Comparing methods with experiment: direct gap

CuSbS2 (Pnma)
- calculated, PBEsol: 0.94 eV
- calculated, HSE06: 1.67 eV
- calculated, LDA: 0.85 eV
- measured: 1.6 eV (smallest direct gap, 300 K, optical absorption)
- measured: 1.41 eV (smallest direct gap, orthorhombic chalcostibite, powder, UV-VIS-NIR diffuse reflectance)

BaSbO3 (Fm-3m)
- calculated, HSE06: 2.70 eV
- calculated, r²SCAN: 2.11 eV
- calculated, r2SCAN+rVV10: 2.09 eV
- measured: 2.54 eV (smallest direct gap, breathing-distorted cubic perovskite, powder, 300 K, diffuse reflectance spectroscopy)

baddeleyite-type TaON
- calculated, mBJ: 3.27 eV
- calculated, r²SCAN: 2.58 eV
- calculated, PBE: 2.17 eV
- measured: 2.67 eV (smallest direct gap, powder, optical)

BiTeBr (P3m1)
- calculated, PBE: 1.46 eV
- calculated, HSE06: 1.72 eV
- calculated, r²SCAN: 1.60 eV
- measured: 0.59 eV (smallest direct gap, absorption edge)
- measured: 0.5 eV (smallest direct gap, 295 K, absorption edge)